Crystal  Symmetry  System  Theory  Remark  Result  experiment
alpha-SnO  P4/nmm  -0.8% biaxial strain in the (001) plane  PBE+D3(BJ)  -  average DOS within approximately ±0.2 eV of the Fermi level 0.048 states/eV per atom; strain energy per atom 1.393 meV atom⁻¹; mean in-plane stress (negative in compression) -1.378 GPa  -
Hf4S7Se  R3m  -  PBE  -  density 5.916 g/cm³; mean NN distance 2.570 Å; unit-cell parameter a 7.416 Å; unit-cell parameter c 17.99 Å; average nearest-neighbor distance at the 6-coordinate Hf site 2.576 Å  -
Ba3ZrSn2O9  P-3m1  -  MACE-MPA-0 (machine-learned potential)  -  G_VRH 82.51 GPa; isotropic Young's modulus in the Voigt–Reuss–Hill (VRH) scheme 205.9 GPa; elastic stiffness constant C11 244.3 GPa; elastic stiffness constant C12 80.03 GPa; elastic stiffness constant C13 82.68 GPa; elastic stiffness constant C33 244.8 GPa  -
In3Ga3Al2N8  Cm  biaxially strained by +3% in the (100) plane  PBE  -  unit-cell parameter a 22.21 Å; length of lattice vector b 3.419 Å; unit-cell parameter c 5.939 Å; density 5.500 g/cm³; mean NN distance 1.996 Å; shortest N nearest-neighbour distance 1.879 Å  -
BaZrO3  I4/mcm  -1.5% strain along [001], no Poisson relaxation  HSE06@PBE  -  calculated band gap 5.10 eV  unstrained BaZrO3 (perovskite, Pm-3m): band gap = 5.0 eV (powder, optical spectroscopy)
MoSeTe  P-6m2  biaxially strained by +1.5% in the (0001) plane  PET-OMat-S+D3(BJ) (machine-learned potential)  -  average volume per atom 22.3 Å³/atom  -
VCuCl2F  C2/m  at a pressure of 4.5 GPa  HSE06  -  net magnetic moment μ 0.00 Bohr magnetons per atom  -
famatinite Cu3SbS4  I-42m  -  PBEsol  -  average DOS within approximately ±0.2 eV of the Fermi level 0.251 states/eV per atom  -
SnGe7  Pmm2  biaxially strained by +0.8% in the (001) plane  PET-OMat-S (machine-learned potential)  -  strain energy per atom 1.102 meV atom⁻¹; mean in-plane stress (negative in compression) 0.897 GPa  -
Mn6AuZnN2  P4/mmm  -  SCAN  doubtful: it includes the strain energy of another functional's geometry  enthalpy of formation -0.24 eV per atom  -
GaB2N2Sb  Cm  at a pressure of 8 GPa  r2SCAN  -  average DOS within approximately ±0.2 eV of the Fermi level 0.247 states/eV per atom  -
Y2Ge2Te5  P-3m1  -  vdW-DF-cx  -  electron effective mass 0.61 m₀  -
Ga4Se3S  -  2D sheet, isotropic in-plane strain of +1%  PBEsol  doubtful  harmonic mean of the directional hole effective masses 2.544 m₀  -
TiIrSi2  P21/m  biaxially strained by -1% in the (001) plane  r2SCAN  -  average DOS within approximately ±0.2 eV of the Fermi level 0.505 states/eV per atom; strain energy per atom 2.348 meV atom⁻¹; mean in-plane stress (negative in compression) -2.431 GPa  -
olivine LiFePO4  -  [100] axis strained uniaxially by +0.5%  BLYP  not the ground state  net magnetic moment μ 0.57 Bohr magnetons per atom  unstrained LiFePO4 (orthorhombic olivine, Pnma): saturation moment per atom = 0.6286 μB (single crystal, in a saturating field, 5 K, pulsed-field magnetization)
CuS  P42/mmc  at a pressure of 5 GPa  PBE  -  lowest q = 0 optical phonon frequency ν_opt (minus sign if imaginary) 123.1 cm^-1  -
Ni8As6BiSb  Fmm2  -1.5% uniaxial strain along [001]  SevenNet-l3i5 (machine-learned potential)  -  average volume per atom 15.5 Å³/atom  -
cubic antiperovskite Sr3PbO  -  -  rSCAN  doubtful: the gap is so narrow that the bands may be crossed or inverted  calculated Eg (direct) 0.043 eV  -
CaPdF6  R-3  ε_biax = -3% in the (0001) plane, all other strains zero  HSE06@PBE  -  calculated Eg (direct) 4.523 eV  -
Ta  Im-3m  -  PET-OMat-S (machine-learned potential)  -  G_VRH 34.41 GPa; isotropic Young's modulus in the Voigt–Reuss–Hill (VRH) scheme 97.27 GPa; elastic stiffness constant C11 226.2 GPa; elastic stiffness constant C12 167.9 GPa; elastic stiffness constant C44 38.42 GPa  shear modulus = 69.2 GPa (bcc), Young's modulus = 186 GPa (bulk), C11 = 267 GPa (bcc, single crystal, 298 K), C12 = 161 GPa (bcc, single crystal, 298 K), C44 = 82 GPa (bcc)
Zr6Mn7Ga8Ge8  I4/mmm  -  PBE  -  average volume per atom 16.1 Å³/atom  -
Hf2ZrVO8  Cmmm  -  r²SCAN+rVV10  doubtful: it includes the strain energy of another functional's geometry  enthalpy of formation -3.55 eV per atom  -
HgZnSeTe  R3m  -1% biaxial strain in the (10-10) plane  SevenNet-l3i5 (machine-learned potential)  -  strain energy per atom 1.117 meV atom⁻¹; mean in-plane stress (negative in compression) -0.591 GPa  -
Pb2SSe  P4/mmm  [001] axis strained uniaxially by +2%  MACE-MPA-0 (machine-learned potential)  -  lowest q = 0 optical phonon frequency ν_opt (minus sign if imaginary) -63.82 cm^-1  -